| crystal | symmetry | system | observed | functional | formation energy [eV/atom] |
|---|---|---|---|---|---|
| lead(IV) oxide | P-1 | - | PbO2 (plattnerite, P42/mnm): formation enthalpy = -277.4 kJ/mol, or -0.9584 eV/atom (298.15 K) | PBEsol | -0.8 |
| Mo2WNb2O14 | Cm | - | - | r²SCAN+rVV10 | -2.4 |
| IrPd2Te3 | Pnma | - | - | r2SCAN | -0.2 |
| BaZn15S16 | Pm | - | - | r²SCANh | -1.1 |
| Ni4GeO6 | Pmma | - | - | r²SCAN+U | -1.4 |
| MnTiN2 | P4/mmm | - | - | r2SCAN | -1.3 |
| Rh3Ni | P6_3/mmc | - | - | r2SCAN | 0.0 |
| MgSc4As4Te | P4/nmm | - | - | r²SCAN+rVV10 | -1.5 |
| Li4Ge | I4/m | - | - | r²SCAN+rVV10 | -0.3 |
| NbLa7 | Fm-3m | - | - | LDA | 0.2 |
| ZnCd7Cu16Si8Te8S24 | Cm | spin-restricted | - | r²SCANh | -0.6 |
| TlCuS | Pnma | - | TlCuS (P4/nmm): formation enthalpy = -88.31 kJ/mol (298 K, EMF of cells with a Cu+ solid electrolyte) | r²SCAN+rVV10 | -0.3 |